First-principles data

Task: estimate the r2SCAN and r2SCAN+rVV10 result for Al7Te10 (R32, #155).
Answer: static dielectric constant 9.4

Q: What does r2SCAN+U and HSE06 give for Sr2V3O9 (P21/c)?
A: The static dielectric constant is 13.4.

Task: estimate the r2SCAN and r2SCAN+rVV10 result for Cs3Y2I9 (P63/mmc, #194) (remark: has imaginary modes).
Answer: static dielectric constant 7.8

When ZnP2 (P21/c) is measured, the static permittivity is 10.1 (along b).
Task: estimate the DFT-r2SCAN result for red zinc diphosphide.
Answer: static dielectric constant 9.9

Task: estimate the DFT-r2SCAN result for LiH2C5O4 (P-1, #2).
Answer: static dielectric constant 3.9

Task: estimate the DFT-r2SCAN result for orthorhombic indium(III) tungstate.
Answer: static dielectric constant 5.7

Q: What does DFT-r2SCAN give for Zr2Ni2GaSb (I-42d)?
A: The static dielectric constant is 25.3.

Task: estimate the DFT-r2SCAN result for LiDyO2 (P21/c, #14).
Answer: static dielectric constant 12.0

Task: estimate the r2SCAN and r2SCAN+rVV10 result for Tl5Se2I (I4/mcm, #140).
Answer: static dielectric constant 33.7

Q: What does r2SCAN+rVV10 and HSE06 give for C6H4Cl2N2NiO (P2/c, #13)?
A: The static dielectric constant is 4.1.

Task: estimate the DFT-r2SCAN result for SrGa2As2O7 (R32, #155).
Answer: static dielectric constant 9.4

When Sn2P2S6 (ferroelectric, Pc) is measured, the static permittivity is 230 (single crystal, along x-axis, 298 K, eps11, at 1 kHz, nominally pure yellow crystal).
Q: What does DFT-r2SCAN give for paraelectric tin hypothiodiphosphate?
A: The static dielectric constant is 32.3.

Q: What does r2SCAN and HSE06 give for lithium ozonide (Imm2, #44)?
A: The static dielectric constant is 7.6.

Task: estimate the r2SCAN+U and HSE06 result for Ca2AlMoO6 (P21/c).
Answer: static dielectric constant 22.9

Q: What does r2SCAN+U and HSE06 give for SrCaFe(PO4)2 (P-1, #2)?
A: The static dielectric constant is 8.6.

Q: What does DFT-r2SCAN give for Ca2WN3 (P-1, #2)?
A: The static dielectric constant is 14.9.